{"formula": "TaPt2Al", "sg": "P4/mmm, no. 123", "xc": "DFT-PBEsol", "remark": "without LO-TO splitting", "maximum zone-center phonon frequency (no LO-TO splitting) [cm-1]": 313}
{"formula": "BaLaZn2Sn2", "sg": "P-3m1", "xc": "DFT-PBEsol", "remark": "without LO-TO splitting", "maximum zone-center phonon frequency (no LO-TO splitting) [cm-1]": 196}
{"formula": "hafnium disulfide", "sg": "Pnma, no. 62", "measured": "HfS2 (1T, P-3m1): highest zone-centre phonon 337.4 cm⁻¹ (single crystal, 300 K, Raman scattering)", "xc": "HISS", "remark": "without LO-TO splitting", "maximum zone-center phonon frequency (no LO-TO splitting) [cm-1]": 380}
{"formula": "InGa2P2As", "sg": "I-4m2, no. 119", "case": "at 0.5 GPa", "xc": "PET-MAD-S 1.6 (machine-learned potential)", "remark": "without LO-TO splitting", "maximum zone-center phonon frequency (no LO-TO splitting) [cm-1]": 346}
{"formula": "laitakarite (Bi4Se2S)", "case": "at 4.5 GPa", "xc": "rVV10", "remark": "without LO-TO splitting", "maximum zone-center phonon frequency (no LO-TO splitting) [cm-1]": 215}
{"formula": "Mg5Y", "sg": "Cmmm", "xc": "DFT (LDA)", "remark": "without LO-TO splitting", "maximum zone-center phonon frequency (no LO-TO splitting) [cm-1]": 248}
{"formula": "Hf4ZnAlC2", "sg": "P-6m2, no. 187", "xc": "SevenNet-0 (machine-learned potential)", "remark": "without LO-TO splitting", "maximum zone-center phonon frequency (no LO-TO splitting) [cm-1]": 529}
{"formula": "Zr3TiBi2P2", "sg": "P3m1", "xc": "SevenNet-l3i5 (machine-learned potential)", "remark": "without LO-TO splitting", "maximum zone-center phonon frequency (no LO-TO splitting) [cm-1]": 380}
{"formula": "sodium stannate", "sg": "C2/c, no. 15", "xc": "r²SCAN+D3(BJ)", "remark": "without LO-TO splitting", "maximum zone-center phonon frequency (no LO-TO splitting) [cm-1]": 700}
{"formula": "In3Al2P4Sb", "sg": "R3m, no. 160", "xc": "GFN1-xTB (tight binding)", "remark": "without LO-TO splitting", "maximum zone-center phonon frequency (no LO-TO splitting) [cm-1]": 379}
{"formula": "Cs2SrSnTe4", "sg": "I-42m", "xc": "hybrid DFT (HSE06)", "remark": "without LO-TO splitting", "maximum zone-center phonon frequency (no LO-TO splitting) [cm-1]": 184}
{"formula": "RbCdIrBr4Cl2", "sg": "C2, no. 5", "case": "under biaxial strain of +1.2% in the (100) plane", "xc": "DFT (r2SCAN)", "remark": "without LO-TO splitting", "maximum zone-center phonon frequency (no LO-TO splitting) [cm-1]": 309}
{"formula": "PdIrGeSi", "sg": "P4mm, no. 99", "xc": "PET-OMat-S (machine-learned potential)", "remark": "without LO-TO splitting", "maximum zone-center phonon frequency (no LO-TO splitting) [cm-1]": 341}
{"formula": "FeGaPb", "sg": "F-43m, no. 216", "xc": "DFT-PBEsol", "remark": "not the ground state; without LO-TO splitting", "maximum zone-center phonon frequency (no LO-TO splitting) [cm-1]": 176}
{"formula": "Ta8In", "sg": "I4/mmm, no. 139", "xc": "PET-OMat-S (machine-learned potential)", "remark": "without LO-TO splitting", "maximum zone-center phonon frequency (no LO-TO splitting) [cm-1]": 168}
{"formula": "SrB2S4", "sg": "Cccm, no. 66", "xc": "DFT-PBEsol", "remark": "without LO-TO splitting", "maximum zone-center phonon frequency (no LO-TO splitting) [cm-1]": 796}
{"formula": "Hf2MnRh", "sg": "P4/mmm, no. 123", "case": "under uniaxial strain of +0.8% in the [110] direction", "xc": "DFT-PBEsol", "remark": "without LO-TO splitting", "maximum zone-center phonon frequency (no LO-TO splitting) [cm-1]": 239}
{"formula": "CsNaHgSe2", "sg": "I-4m2, no. 119", "xc": "PET-OMat-S (machine-learned potential)", "remark": "without LO-TO splitting", "maximum zone-center phonon frequency (no LO-TO splitting) [cm-1]": 211}
{"formula": "CoCu5", "sg": "P4/mmm", "case": "+1.5% uniaxial strain along [001]", "xc": "MEAM (force field)", "remark": "without LO-TO splitting", "maximum zone-center phonon frequency (no LO-TO splitting) [cm-1]": 218}
{"formula": "Pb4SSe2Te", "sg": "R3m", "case": "at 6 GPa", "xc": "DFT (r2SCAN)", "remark": "without LO-TO splitting", "maximum zone-center phonon frequency (no LO-TO splitting) [cm-1]": 222}
{"formula": "Be3CdSe2Te2", "sg": "R3m", "xc": "DFT-PBEsol", "remark": "without LO-TO splitting", "maximum zone-center phonon frequency (no LO-TO splitting) [cm-1]": 545}
{"formula": "Cl3F", "sg": "Cmc21, no. 36", "xc": "HSE06+D3", "remark": "without LO-TO splitting", "maximum zone-center phonon frequency (no LO-TO splitting) [cm-1]": 719}
{"formula": "CoNiCuSn2", "sg": "P3m1, no. 156", "case": "same cell size and shape as CoNiCuAl2", "xc": "DFT (r2SCAN)", "remark": "without LO-TO splitting", "maximum zone-center phonon frequency (no LO-TO splitting) [cm-1]": 370}
{"formula": "MnIrPtAl", "sg": "F-43m, no. 216", "xc": "DFT-PBEsol", "remark": "without LO-TO splitting", "maximum zone-center phonon frequency (no LO-TO splitting) [cm-1]": 294}